First-principles data

We ran DFT-r2SCAN on GaIn3Ca2Te8 [Pm] ((010) biaxial strain, ε = +2.4%) and found that its calculated energy gap is 1.08 eV.
We ran DFT-HSE06 on AlNi7 [I4/mmm] ((100) biaxial strain, ε = -1.5%) and found that its calculated energy gap is 0.00 eV.
We ran DFT-HSE06 on NbPt2 [I4/mmm] and found that its ΔHf is -0.85 eV per atom.
We ran DFT-PBEsol on Zr2Si3C5 [I-4m2] (on the lattice of Ti2Si3C5) and found that its electronic density of states near the Fermi level (within about 0.2 eV) is 0.122 states/eV per atom.
We ran DFT-PBEsol on Ga5Sb3N6As2 [P3m1] and found that its V/N is 15.9 A^3/atom.
We ran DFT-r2SCAN on MnW3Ta2 [R-3m] and found that its electronic density of states near the Fermi level (within about 0.2 eV) is 0.783 states/eV per atom, its DOS spin polarization near EF is 47.44 % and its maximum atom-resolved spin moment is 2.813 Bohr magnetons.
When MoW5 [P-3m1] is calculated with DFT (LDA), the calculated energy gap is 0.00 eV.
When Ir3BaB2 [P6/mmm] is calculated with SG4, the ΔHf is -0.39 eV per atom.
When Te [Fmmm] is calculated with vdW-DF-cx, the calculated energy gap is 0.00 eV. Measurements on Te (P3121) find a band gap of 0.34 eV (300 K).
We ran DFT-r2SCAN on InAlB2N4 [Pm] (-1.5% uniaxial strain along [001]) and found that its V/N is 9.0 A^3/atom.
We ran HISS on A15 V3Ga [Pm-3n] and found that its calculated energy gap is 0.00 eV. In experiments on V3Ga (Pm-3n), the band gap is 0 eV (a metal, no gap).
We ran PET-OMat-S (machine-learned potential) on SiGe3N4 [Pm] and found that its aggregate shear-wave velocity VS is 4.121 km s⁻¹ and its θD from the mean sound velocity is 560.2 K.